K$_{2}$EuTa$_{2}$O$_{7}$ [I4/mmm] / r2SCAN meta-GGA / volume 14.3 Å³ per atom
Nb5SiB4 [Pmmn] / DFT (PBE) / volume 12.3 Å³ per atom
Cs4PdTe2 [R-3m] / r2SCAN+rVV10 / volume 47.8 Å³ per atom
Cu$_{3}$Ni$_{2}$S$_{12}$ [P2/m] / r2SCAN+rVV10 / volume 16.3 Å³ per atom
La6OsInPb [Immm] / r2SCAN meta-GGA / volume 33.1 Å³ per atom
K$_{2}$Ag$_{4}$Se$_{3}$ [C2/m] / HSE06 hybrid DFT / volume 25.7 Å³ per atom; vs measured: volume = 24.69 Å³/atom (diffraction)
ZrTi$_{2}$Be$_{2}$B$_{2}$ [Cmmm] / r2SCAN meta-GGA / volume 11.8 Å³ per atom
BaYCo$_{2}$O$_{5}$ [P4mm] / r2SCAN+U / volume 12.7 Å³ per atom; vs measured: BaYCo2O5 (P4/mmm): volume = 12.61 Å³/atom (diffraction)
FeNiPt$_{2}$ [I4/mmm] / r2SCAN meta-GGA / volume 13.5 Å³ per atom
LiNb$_{2}$Ir$_{2}$Al$_{2}$ [P$\bar{4}$m2] / r2SCAN meta-GGA / volume 16.1 Å³ per atom
Mg$_{2}$HgZnPo$_{4}$ [Pmn2$_{1}$] / r2SCAN+rVV10 / volume 35.4 Å³ per atom
ordered BSe$_{0.5}$S$_{0.5}$ [P3m1] / r2SCAN+rVV10 / volume 15.2 Å³ per atom
MnNiCuIn [F$\bar{4}$3m] / r2SCAN meta-GGA / volume 14.1 Å³ per atom
Li$_{3}$SrTaO$_{5}$ [P$\bar{1}$] / r2SCAN meta-GGA / volume 12.2 Å³ per atom
PaBiSb [P4/nmm] / r2SCAN+rVV10 / volume 28.1 Å³ per atom
CoOs$_{3}$Al$_{5}$ [Cmcm] / r2SCAN meta-GGA / volume 13.2 Å³ per atom
La2GaAlO6 [R-3] / DFT (PBE) / volume 11.7 Å³ per atom
Fe$_{5}$InO$_{9}$ [P321] / r2SCAN meta-GGA / volume 10.5 Å³ per atom
Sc3Pt4Si4 [Immm] / DFT (PBEsol) / volume 15.9 Å³ per atom
NaBeH3 [Pnma] / r2SCAN meta-GGA / volume 10.2 Å³ per atom
elpasolite K$_{2}$NaAlF$_{6}$ / PBE0 / volume 13.6 Å³ per atom; vs measured: volume = 13.36 Å³/atom (diffraction)
RbLiS [P4/nmm] / r2SCAN+rVV10 / volume 23.0 Å³ per atom; vs measured: volume = 23.67 Å³/atom (diffraction)
LiH$_{2}$PO$_{4}$·H$_{2}$O [C2] / r2SCAN+D4 / volume 9.9 Å³ per atom
Y$_{3}$Si$_{2}$C$_{2}$ [Cmmm] / DFT (PBE) / volume 18.8 Å³ per atom
Ag(BF$_{4}$)F [P4/n] / DFT (PBE) / volume 13.9 Å³ per atom; vs measured: volume = 12.86 Å³/atom (diffraction)
perovskite YVO$_{3}$ [Pnma] / r2SCAN meta-GGA / volume 11.2 Å³ per atom; vs measured: volume = 11.14 Å³/atom (diffraction)
CuMnO(SO$_{4}$) [C2/c] / r2SCAN meta-GGA / volume 11.5 Å³ per atom
CsRbB$_{11}$C [P4mm] / r2SCAN meta-GGA / volume 11.1 Å³ per atom
WMnB [P4/m] / r2SCAN meta-GGA / volume 11.1 Å³ per atom
AcAl$_{2}$Ge$_{2}$ [P$\bar{3}$m1] / r2SCAN meta-GGA / volume 23.8 Å³ per atom
Sc$_{5}$Mn$_{3}$Fe$_{2}$Ni$_{20}$ [C2] / r2SCAN meta-GGA / volume 12.6 Å³ per atom
monoclinic Ba$_{2}$CoSi$_{2}$O$_{7}$ / PBE+U / volume 15.4 Å³ per atom; vs measured: volume = 14.91 Å³/atom (diffraction)